First-principles data

LDA predicts that ordered W0.25Mo0.75Te2 (P-6m2, #187) (under uniaxial strain of +3% in the [1-100] direction) has a calculated direct band gap of 0.775 eV.

PBE gives ordered Sn0.5Si0.5S0.5Se1.5 (P3m1, #156) a calculated direct band gap of 1.140 eV.

HSE06@PBE predicts that BaAlSiH (P3m1) has a calculated direct band gap of 1.540 eV.

In experiments on PbSnO3 (Fd-3m), the band gap is 2.8 eV (powder, UV-vis diffuse reflectance). GW (G0W0 from PBE) predicts that cubic perovskite PbSnO3 has a calculated direct band gap of 3.243 eV.

r²SCAN gives LiPbBr3 (Pm-3m, #221) a calculated direct band gap of 1.998 eV.

mBJ gives ordered InGa0.5Al0.5O3 (Cm, #8) a calculated direct band gap of 3.182 eV.

Experiment gives Al0.5In0.5N (alloy, wurtzite, P63mc) an optical gap of 2.56 eV (film, sputtered on sapphire, degenerate n-type 10^20-10^21 cm-3, Burstein-Moss shifted). PBE predicts that InAlN2 (P3m1) (+3% uniaxial strain along [0001], other dimensions held) has a calculated direct band gap of 0.399 eV.

HSE06@PBE predicts that ordered Si0.5Ge0.5C7 (Imm2, #44) (-0.75% (100) biaxial strain) has a calculated direct band gap of 2.707 eV.